First-principles data

When La<sub>2</sub>Ge<sub>2</sub>Br (space group #141) is calculated with r²SCAN, the formation energy is -1.3 eV atom⁻¹.
We ran r²SCAN on potassium tetrabromopalladate(II) (space group #123) and found that its formation energy is -1.3 eV atom⁻¹. In the lab, it shows a formation enthalpy of -938.1 kJ/mol, or -1.389 eV/atom (298.15 K, National Bureau of Standards selected thermochemical value).
When MgZnSbN<sub>3</sub> (space group #4) is calculated with r²SCAN+rVV10, the formation energy is -0.3 eV atom⁻¹.
We ran r²SCAN on Hf<sub>3</sub>TaN<sub>5</sub> (space group #8) and found that its formation energy is -1.7 eV atom⁻¹.
When ScTcB2 (space group Amm2) is calculated with r²SCAN, the formation energy is -0.7 eV atom⁻¹.
We ran r²SCAN+rVV10 on La6InAl (space group P4/mmm) and found that its formation energy is -0.3 eV atom⁻¹.
When KNbS<sub>2</sub> (space group #194) is calculated with r²SCAN, the formation energy is -1.4 eV atom⁻¹.
When LiGe<sub>2</sub>SbO<sub>6</sub> (space group #15) is calculated with r²SCAN+rVV10, the formation energy is -1.8 eV atom⁻¹.
When BN (space group P63/mmc) is calculated with r²SCAN+D4, the formation energy is -1.4 eV atom⁻¹. As measured, it has a formation enthalpy of -254.4 kJ/mol, or -1.318 eV/atom (hexagonal, 298 K).
When Zn<sub>2</sub>PCl (space group #122) is calculated with r²SCAN+rVV10, the formation energy is -0.7 eV atom⁻¹.
We ran r²SCAN on CsTaB<sub>2</sub>O<sub>6</sub> (space group #38) and found that its formation energy is -2.8 eV atom⁻¹.
When Ta7Ga (space group Im-3m) is calculated with r²SCAN, the formation energy is -0.1 eV atom⁻¹.
We ran r²SCAN on InSbSe2 (space group R-3m) and found that its formation energy is -0.3 eV atom⁻¹.
When Bi2Se3 (space group C2/m) is calculated with r²SCAN, the formation energy is -0.4 eV atom⁻¹. In experiments on Bi2Se3 (R-3m), the formation enthalpy is -145.5 kJ/mol, or -0.3016 eV/atom (298.15 K, selected average of experimental determinations).
We ran r²SCAN+rVV10 on InNb<sub>6</sub>S<sub>8</sub> (space group #147) and found that its formation energy is -1.2 eV atom⁻¹.
We ran r²SCAN on Ca<sub>2</sub>Ti<sub>3</sub>N<sub>5</sub> (space group #166) and found that its formation energy is -1.7 eV atom⁻¹.